Compound, Symmetry, Case, Functional, Result, experiment
Sb2Te2Se, -, 2D sheet, DFT (PBEsol), calculated Eg (direct) 0.903 eV, -
molybdenum cobalt silicide MoCoSi4, P4/mmm, -, DFT (PBEsol), density of states within about 0.2 eV of the Fermi energy 0.361 states/eV per atom, -
Cd2ZnSeTe2, P3m1, (0001)-plane biaxial strain: +1.5%, DFT (PBEsol), frequency of the lowest Γ-point optical mode (negative values denote imaginary frequencies) 30.14 cm-1, -
lead hafnium zirconium oxide Pb2HfZrO6, P4/mmm, at p = 5 GPa, WC, calculated Eg (direct) 2.354 eV, -
rubidium zirconium oxide Rb2Zr2O5, P4/mmm, -, DFT (PBEsol), average volume per atom 16 Å^3/atom, -
FeSi-type RuSi, P213, -, DFT (PBE), theoretical density 8.079 g/cc; average nearest-neighbor distance 2.394 Å; unit cell dimension a 4.735 Å; average of the 7 shortest interatomic distances from the Ru site 2.545 Å, "density = 8.25 g/cm³ (FeSi type), a = 4.73 Å (FeSi type (B20))"
tetragonal SrSnO3, I4/mcm, under uniaxial strain of +1.5% in the [001] direction, PET-OMat-S (machine-learned potential), average volume per atom 14 Å^3/atom, unstrained SrSnO3 (Pnma): volume = 13.07 Å³/atom (diffraction)
indium gallium aluminum oxide In2GaAlO6, R3, -, DFT (PBEsol), unit cell dimension a 5.202 Å; unit-cell edge length c 13.58 Å; theoretical density 6.613 g/cc; average nearest-neighbor distance 1.956 Å; min. Al–1NN distance 1.893 Å; distance from Al to its farthest first-shell neighbor 1.994 Å, -